Volume, by material and method

### LiLa2MoO6 (P21/c)
| source | value | notes |
|---|---|---|
| r2SCAN | 12.53 Å³/atom | calculated |
| HSE06 | 12.59 Å³/atom | calculated |
| r2SCANh | 12.46 Å³/atom | calculated |
| expt. | 12.54 Å³/atom | 295 K, diffraction |

### Ba4Ir3O10 (P21/c)
| source | value | notes |
|---|---|---|
| r2SCAN | 15 Å³/atom | calculated |
| expt. | 15.01 Å³/atom | diffraction |

### NaSm(SeO3)(SeO4) (P21/c)
| source | value | notes |
|---|---|---|
| r2SCAN | 13.8 Å³/atom | calculated |
| expt. | 13.85 Å³/atom | diffraction |

### Th5Sn3 (P63/mcm)
| source | value | notes |
|---|---|---|
| r2SCAN | 31.29 Å³/atom | calculated |
| PBE | 31.16 Å³/atom | calculated |
| PBEsol | 29.93 Å³/atom | calculated |
| expt. | 30.53 Å³/atom | diffraction |

### Eu2Te4O11 (C2/c)
| source | value | notes |
|---|---|---|
| r2SCAN | 15.08 Å³/atom | calculated |
| expt. | 14.77 Å³/atom | diffraction |

### C6H16Cl4CoN2 (C2/c)
| source | value | notes |
|---|---|---|
| r2SCAN+rVV10 | 10.43 Å³/atom | calculated |
| expt. | 10.96 Å³/atom | 293 K, diffraction |

### LiIrSn4 (I4/mcm)
| source | value | notes |
|---|---|---|
| r2SCAN+rVV10 | 20.52 Å³/atom | calculated |
| r2SCAN | 20.82 Å³/atom | calculated |
| PBE | 21.44 Å³/atom | calculated |
| expt. | 20.21 Å³/atom | diffraction |

### YbRh6As4 (P-6m2)
| source | value | notes |
|---|---|---|
| r2SCAN | 15.49 Å³/atom | calculated |
| expt. | 15.35 Å³/atom | diffraction |

### B2 ZrRh
| source | value | notes |
|---|---|---|
| PBE | 17.88 Å³/atom | calculated |
| LDA | 16.83 Å³/atom | calculated |
| HSE06 | 17.48 Å³/atom | calculated |
| expt. | 17.89 Å³/atom | diffraction |
| expt. | 17.24 Å³/atom | diffraction |

### Yb3SiO (Pnma)
| source | value | notes |
|---|---|---|
| r2SCAN | 20.05 Å³/atom | calculated |
| r2SCAN+rVV10 | 19.71 Å³/atom | calculated |
| expt. | 21.21 Å³/atom | diffraction |

### α-MnMoO4-type CrVO4
| source | value | notes |
|---|---|---|
| HSE06 | 11.68 Å³/atom | calculated |
| r2SCAN | 11.69 Å³/atom | calculated |
| PBEsol | 11.51 Å³/atom | calculated |
| expt. | 11.66 Å³/atom | 293 K, diffraction |

### Ca3Ge2P4 (P21/c)
| source | value | notes |
|---|---|---|
| r2SCAN | 22.67 Å³/atom | calculated |
| r2SCAN+rVV10 | 22.41 Å³/atom | calculated |
| expt. | 22.60 Å³/atom | diffraction |